CdS in R3m, No. 160, at 1.5 GPa | r2SCANh | calculated E$_{g}$ 2.24 eV; vs observed: CdS (greenockite, P63mc) at ambient pressure: band gap = 2.4 eV
C$_{4}$H$_{9}$N$_{7}$ in P2$_{1}$/m, No. 11 | rVV10 (remark: doubtful) | electron effective mass m* 2.14 m₀
KCoF$_{3}$ in P4/mmm, No. 123 | PET-OMat-S (machine-learned potential) | volume per atom 14.0 Å3/atom; vs observed: KCoF3 (Pm-3m): volume = 13.49 Å³/atom (diffraction)
CuS in C2/m, No. 12 | PBEsol | electronic density of states near the Fermi level (within about 0.2 eV) 0.403 states/eV per atom | ⟨v$_{F}$⟩ 4.879 10⁵ m/s
VPd4Au3 in Fmmm | MS1 (remark: doubtful: it includes the strain energy of another functional's geometry) | enthalpy of formation -0.22 eV/atom
TaNb2W5 in Cmmm | r2SCAN | volume per atom 16.6 Å3/atom
Cr$_{7}$Ge in Pm$\bar{3}$, No. 200, +1% biaxial strain in the (111) plane | HSE06 | calculated E$_{g}$ 0.00 eV
ordered FeTe$_{0.5}$Se$_{0.5}$S in Pm, No. 6, +2% biaxial strain in the (100) plane | r2SCAN | volume per atom 16.9 Å3/atom
RbYS$_{2}$ in R$\bar{3}$m, No. 166, +3.6% shear strain between [11-20] and [0001] | r2SCAN | E(ε) − E(0) 3.097 meV/atom | stress in shear 1.003 GPa
Ni$_{2}$Ag$_{3}$ in I4/mmm, No. 139 | SevenNet-l3i5 (machine-learned potential) | bulk modulus B$_{0}$ 115 GPa
hcp Ar in P6$_{3}$/mmc, No. 194, at 2 GPa | MS1 | electron effective mass m* 0.53 m₀; vs observed: Ar (solid, Fm-3m) at ambient pressure: electron mass = 0.5 m_e (from Wannier series of Xe impurity, impurity exciton spectra)
Cu$_{6}$Sn in R$\bar{3}$m, No. 166 | GFN1-xTB (tight binding) | volume per atom 14.1 Å3/atom
CuScTe$_{2}$ in P$\bar{4}$m2, No. 115 | RPA@r2SCAN (remark: doubtful: it includes the strain energy of another functional's geometry) | enthalpy of formation -0.81 eV/atom
intermetallic Hg2AlBi5 in Cm | r2SCAN | volume per atom 30.5 Å3/atom
Fe$_{7}$Ni in Cmmm, No. 65, +2.4% biaxial strain in the (001) plane | PBEsol | maximum distance from Ni to its first-shell neighbors 2.471 angstrom | ε$_{zz}$ (z normal to the (001) plane) -1.869 %
GeSc$_{2}$S$_{2}$Te$_{2}$ in Imm2, No. 44 | PET-OMAD-S (machine-learned potential) (remark: without LO-TO splitting) | ω$_{max}$(Γ) 288 cm⁻¹
Nb$_{2}$Cr$_{3}$Ru in R$\bar{3}$m, No. 166 | HSE06 (remark: doubtful: it includes the strain energy of another functional's geometry) | enthalpy of formation 0.51 eV/atom
GeGa$_{2}$Te$_{4}$ in R$\bar{3}$m, No. 166 | r2SCAN+rVV10 | volume per atom 27.1 Å3/atom
GeIn$_{4}$STe$_{6}$ in P$\bar{3}$m1, No. 164, -2% biaxial strain in the (0001) plane | r2SCAN+rVV10 | electronic density of states near the Fermi level (within about 0.4 eV) 0.266 states/eV per atom | E(ε) − E(0) 6.843 meV/atom | average in-plane stress (tensile positive) -1.835 GPa
ordered CaHf$_{0.5}$Ti$_{0.5}$O$_{3}$ in I4/m, No. 87, at 1.5 GPa | PBE0 | calculated E$_{g}$ 5.37 eV
CoInSn in P4mm, No. 99, at 4 GPa | MACE-MPA-0 (machine-learned potential) | volume per atom 18.5 Å3/atom
Ca5Bi2O2 in P4/mmm | SCAN | electron effective mass m* 0.18 m₀
DyRuNi in Imma, No. 74, -2.4% biaxial strain in the (100) plane | PBEsol | volume per atom 15.5 Å3/atom
SnAsSe$_{2}$ in P2$_{1}$/m, No. 11 | SevenNet-l3i5 (machine-learned potential) | min. optical phonon freq. at Γ (imag. as negative) -60.78 cm⁻¹
LaAlF6 in Fm-3m, +2% uniaxial strain along [110], other dimensions held | PBEsol | E(ε) − E(0) 2.797 meV/atom | σ$_{uniaxial}$ (tensile > 0) 2.525 GPa
Ti2SnP in P63/mmc | SCAN | volume per atom 17.8 Å3/atom
MoSnS2Te2 in P-3m1, on the lattice of ZrSnS2Te2 | LDA | calculated E$_{g}$ 0.00 eV
AgH$_{4}$WNS$_{4}$ in I$\bar{4}$, No. 82 | rev-vdW-DF2 (remark: doubtful) | hole conductivity effective mass (directional harmonic mean) 1.504 m₀
Ti$_{2}$SnPtS$_{8}$ in P2/m, No. 10, -1% biaxial strain in the (001) plane | HSE06+D3(BJ) | calculated minimum direct band gap 1.358 eV
In3Al3As2Sb4 in P3m1 | SG4 | shear modulus (VRH average) 24.06 GPa | polycrystalline Young's modulus (Hill) 62.64 GPa | elastic stiffness constant C$_{11}$ 86.93 GPa | elastic stiffness constant C$_{12}$ 39.88 GPa | elastic stiffness constant C$_{13}$ 29.07 GPa | elastic stiffness constant C$_{33}$ 103.9 GPa
MgCd2Hg2Te5 in I-4m2, +2% uniaxial strain along [001] | HSE06 | calculated E$_{g}$ 0.96 eV
SrNbS$_{3}$ in Pm$\bar{3}$m, No. 221 | rSCAN | enthalpy of formation -1.55 eV/atom